Simulation summary

ordered MgSe0.125Te0.875 (Pmm2, no. 25), uniaxial strain ∥ [010]: +4.5%
functional: r²SCAN
calculated smallest valence-to-conduction band gap at the same k-point: 2.698 eV

Co2RuNi2Al5 (P4mm, no. 99)
functional: SevenNet-l3i5 (machine-learned potential)
isotropic shear modulus μ (Hill approximation): 63.38 GPa
isotropic Young's modulus in the Voigt–Reuss–Hill (VRH) scheme: 170.1 GPa
stiffness matrix element C11: 242.8 GPa
stiffness matrix element C12: 153.6 GPa
stiffness matrix element C13: 147.1 GPa
stiffness matrix element C33: 237.6 GPa

RhNi4 (I4/mmm, no. 139), under biaxial strain of -2% in the (001) plane
functional: LDA+SOC
density of states within about 0.2 eV of the Fermi energy: 1.771 states/eV per atom
max. atomic spin moment ms: 0.607 μB
maximum absolute m_orb over all atomic sites: 0.049 μB

InSe, two-dimensional (2D) nanosheet, uniaxially strained by +0.8% along a shortest lattice vector
functional: r²SCAN
average electron effective mass: 0.19 m₀

YbRu2O4 (P2/m, no. 10)
functional: PET-OMat-S (machine-learned potential)
atomic volume: 12.7 Å³/atom

Ba4CrCuF12 (C2/m)
functional: HSE12s
calculated energy gap: 3.85 eV

C3Cl3BrN2S3 (P21/m, no. 11)
functional: r2SCAN+D3(BJ)+SOC
calculated smallest valence-to-conduction band gap at the same k-point: 1.978 eV

Hf5MoC6 (C2/m, no. 12)
functional: PET-OMAD-S (machine-learned potential)
isotropic shear modulus μ (Hill approximation): 162.1 GPa
isotropic Young's modulus in the Voigt–Reuss–Hill (VRH) scheme: 398.8 GPa
VRH Poisson's ratio: 0.230
longitudinal wave velocity of the polycrystalline aggregate: 6.098 km/s
transverse wave speed cT in a polycrystalline solid: 3.612 km/s
elastic Debye temperature θD: 523.0 K

C16H22Br6F2P2Sn (P-1)
functional: vdW-DF2
atomic volume: 14.2 Å³/atom

Sc3Sb2Te (P63/mmc, no. 194), uniaxial strain ∥ [1-100]: +1%
functional: r²SCAN
density of states within about 0.4 eV of the Fermi energy: 0.419 states/eV per atom
strain energy: 0.654 meV per atom
uniaxial stress σ (positive in tension): 0.874 GPa

MnNi5 (P-62m, no. 189), under biaxial strain of -2.25% in the (0001) plane
functional: HSE06
net spin moment: 1.29 μ_B/atom

ordered Al0.5In0.5Se (R3m, no. 160)
functional: vdW-DF
remark: doubtful: it includes the strain energy of another functional's geometry
formation enthalpy: -0.68 eV atom⁻¹

Fe3Pd3Mn2 (Pmmm, no. 47), under biaxial strain of +0.8% in the (001) plane
functional: r²SCAN
remark: not the ground state
net spin moment: 2.29 μ_B/atom

MnCo2Al (P42/mmc, no. 131)
functional: r²SCAN
atomic volume: 11.4 Å³/atom

BaPd2Ga (R-3m, no. 166), under biaxial strain of -1% in the (0001) plane
functional: PBEsol
atomic volume: 22.7 Å³/atom

FeIrPt6 (I4/mmm, no. 139), under biaxial strain of +1% in the (001) plane
functional: r²SCAN
net spin moment: 0.62 μ_B/atom

ZnBi2O6 (Pnnm, no. 58)
functional: HSE06
lowest photon energy hν with α ≥ 10 μm⁻¹: 1.897 eV
optical reflectance for 589 nm light: 23.24 %
refractive index at 589 nm: 2.727
optical constant k at λ = 589 nm: 0.566
refractive index at 193 nm: 1.781
optical constant k at λ = 193 nm: 0.604

FeCo4Ni2 (R3m, no. 160)
functional: MGGAC
net spin moment: 1.61 μ_B/atom

Sc2Y2GaP5 (R-3m)
functional: PBEsol
atomic volume: 19.4 Å³/atom

MgGeO3 (P21/m, no. 11), [010] axis strained by +3%, remaining dimensions unchanged
functional: r²SCAN
calculated energy gap: 3.71 eV
observed: unstrained MgGeO3 (Pbca): optical gap = 5.68 eV (polycrystal, 295 K, diffuse reflectance)

CsHgCl3 (Pm-3m, no. 221), same cell size and shape as CsPbCl3
functional: r²SCAN
mean nearest-neighbour distance: 3.072 Å
avg. NN distance at the Hg site (6 neighbors): 2.837 Å

TlSbP2S6 (P21, no. 4)
functional: PBEsol
calculated smallest valence-to-conduction band gap at the same k-point: 1.796 eV
observed: band gap = 2.34 eV (powder, diffuse reflectance)

SnGe2SeTe2 (Cm, no. 8), uniaxial strain ∥ [010]: +0.75%
functional: PBEsol
strain energy: 0.289 meV per atom
uniaxial stress σ (positive in tension): 0.506 GPa

MgGa2SnN4 (Amm2, no. 38)
functional: PBEsol
atomic volume: 12.6 Å³/atom

HfZrTiSnS8 (P2/m, no. 10)
functional: r2SCAN+rVV10
lowest photon energy hν with α ≥ 10 μm⁻¹: 1.723 eV
optical reflectance for 589 nm light: 35.95 %
refractive index at 589 nm: 3.700
optical constant k at λ = 589 nm: 1.010
refractive index at 193 nm: 2.429
optical constant k at λ = 193 nm: 2.002

Be4CdSnS6 (P2/m, no. 10)
functional: optB86b-vdW
density of states within about 0.4 eV of the Fermi energy: 0.050 states/eV per atom

AsS (C2/c, no. 15), pressure: 4.5 GPa
functional: r2SCAN+D3(BJ)
atomic volume: 20.9 Å³/atom
observed: AsS (P21/c) at ambient pressure: volume = 25.00 Å³/atom (293 K, diffraction)

Hf2PtSe4Te2 (Cm, no. 8)
functional: r2SCAN+D3(BJ)
formation enthalpy: -1.01 eV atom⁻¹

RhNiCu3Al5 (P4mm, no. 99), under biaxial strain of -1% in the (100) plane
functional: PBEsol
calculated energy gap: 0.00 eV

PbCdZn2Se4 (P3m1)
functional: r²SCAN
average electron effective mass: 0.75 m₀

Ni7Mg (Fm-3m), +1% biaxial strain in the (001) plane
functional: r²SCAN
density of states within about 0.2 eV of the Fermi energy: 0.975 states/eV per atom
DOS spin polarization near EF: -66.69 %
max. atomic spin moment ms: 0.758 μB

B2PAs (R3m, no. 160), under biaxial strain of +1.2% in the (10-10) plane
functional: HSE06
calculated energy gap: 1.61 eV